Compound; Space group; System; Method; Remark; Result; experimental value
Nb₂Se₅; I4/mmm; P = 1 GPa; PBE; -; electronic density of states near the Fermi level (within about 0.2 eV) 0.528 states/eV per atom; -
cubic perovskite KNiF3; Pm-3m; +2.4% uniaxial strain along [110]; PBE+U; -; largest on-site spin moment 1.821 Bohr magnetons; unstrained KNiF3 (perovskite, Pm-3m): ordered moment 2.2 μB (for Ni)
Hf2CSn MAX phase; P63/mmc; -; PET-OMAD-S (machine-learned potential); -; formation energy per atom -0.85 eV/atom; -
ordered In₀.₅Al₀.₅N; P3m1; (0001) in-plane biaxial strain of +2%, no out-of-plane cell relaxation; GW (G0W0 from PBE); -; calculated energy gap 1.61 eV; In0.5Al0.5N (alloy, wurtzite, P63mc): optical gap 2.56 eV (film, sputtered on sapphire, degenerate n-type 10^20-10^21 cm-3, Burstein-Moss shifted)
FeRbF₄; P4/mmm; (001) biaxial strain, ε = +3%; HSE06; -; largest on-site spin moment 4.324 Bohr magnetons; -
LaYNb2O8; P2; +1.5% biaxial strain in the (100) plane; PET-OMat-S (machine-learned potential); -; mean atomic volume 13.6 Å3/atom; -
ordered Cd₀.₅Hg₀.₅Se; P3m1; -; Stillinger-Weber (force field); without LO-TO splitting; top zone-centre optical mode 249 1/cm; -
Ga₂Ru; Fddd; -; PBEsol; -; B_0 181 GPa; -
RuZrSr₂O₆; C2/m; -; PBEsol; -; formation energy per atom -2.66 eV/atom; -
theta-Al₂O₃; -; -; HSE06@PBE; -; calculated minimum direct band gap 6.572 eV; Al2O3 (α, R-3c): band gap 8.8 eV (300 K)
NbTaAl₂O₈; Cm; (001) biaxial strain, ε = +1.5%; PBE; -; m_e* 1.65 m_e; -
tetragonal ZrO₂; -; (001) biaxial strain, ε = +3.6%; optB88-vdW; -; "ΔE vs. the undeformed cell 47.22 meV atom⁻¹; average in-plane stress (tensile positive) 17.39 GPa"; -
2H β-GaSe; -; -; r2SCAN+D3(BJ); -; mean atomic volume 24.5 Å3/atom; volume 24.24 Å³/atom (diffraction)
GaB₅N₄P₂; Amm2; P = 1 GPa; PBE0@PBE; -; calculated energy gap 1.64 eV; -
Bi₇Cs₃Se₁₂; Cm; uniaxial [100] strain of -1%; HSE06@PBE; -; calculated energy gap 1.03 eV; -
PbGeSSe; Pmc2₁; (010) in-plane biaxial strain of -1.5%, no out-of-plane cell relaxation; HSE06@PBE; -; calculated minimum direct band gap 1.356 eV; -